Task: estimate the WC result for tetragonal FeNi [P4/nmm, no. 129].
Answer: density of states within about 0.2 eV of the Fermi level 0.917 states/eV per atom, mean Fermi velocity 3.035 10⁵ m/s, spin polarisation near the Fermi level -38.19 % and largest spin moment on one atom 2.529 μB
In experiments on FeNi (alloy, Fm-3m), the ordered moment is 2.6 μB (for Fe, neutron diffuse scattering).

Task: estimate the r2SCAN result for cubic TiPbO3 (remark: doubtful).
Answer: electron effective mass 0.72 m_e